First-principles data

C$_{12}$H$_{16}$ClCuN$_4$O$_5$ (P$\bar{1}$, #2) by r2SCAN+rVV10 → energy above hull 446 meV/atom, cohesive energy 4.45 eV/atom, density 1.73 g/cm³
BiCdSe2I (C2/m) by r2SCAN+rVV10 → quadrupole coupling size (I) 390 MHz, highest NQR line (I) 117 MHz
CuPuF$_6$ (P$\bar{1}$, #2) by r2SCAN → site moments (Cu) -0.79 μB, site moments (Pu) 3.45 μB
Na2SnO3 (C2/m) by r2SCAN → theoretical band gap 3.43 eV; vs experiment: Na2SnO3 (C2/c): band gap 4.2 eV (powder, diffuse reflectance at room temperature)
Cs$_2$NbTe$_3$ (Cmcm, #63) by r2SCAN+rVV10 → energy of formation -0.94 eV/atom
Zr$_2$FeIr$_3$Si$_4$ (P$\bar{4}$m2, #115) by r2SCAN → states at the Fermi level per eV per atom of its element (Zr 4d) 0.79, states at the Fermi level per eV per atom of its element (Fe 3d) 0.81, states at the Fermi level per eV per atom of its element (Ir 5d) 0.28, states at the Fermi level per eV per atom of its element (Si 3p) 0.17
La$_4$As$_2$O$_4$S$_5$ (P1, #1) by r2SCAN → bulk modulus 56 GPa
CaScMg (P4/nmm, #129) by r2SCAN → volume 29.4 Å³/atom
SnRuSe (P2$_1$/c, #14), Ru-99 Mossbauer data by r2SCAN → isomer shift against Ru metal (Ru) -0.49 mm/s, quadrupole coupling (Ru) 0.31 mm/s, field gradient Vzz (Ru) 4.06 ×10²¹ V/m², field gradient's asymmetry (Ru) 0.49
LaPtZn$_2$Al (Imm2, #44) by r2SCAN → mean Bader charge (La) 1.59 e, mean Bader charge (Pt) -2.13 e, mean Bader charge (Zn) -0.35 e, mean Bader charge (Al) 1.24 e
Ti$_2$Pd$_2$AlSb (I$\bar{4}$2d, #122) by r2SCAN shifted to the HSE06 gap → refractive index at 589 nm (across c) 4.49, refractive index at 589 nm (along c) 4.46
V2NiB2 (P4/mbm) by r2SCAN → unscreened plasma energy of free electrons 3.10 eV, least unscreened plasma energy over polarisations 2.98 eV, lowest plasmon 11.57 eV, sunlight absorbed by an opaque piece 44 %, daylight through a 10 nm film 20 %, width of hyperbolic range 0.00 eV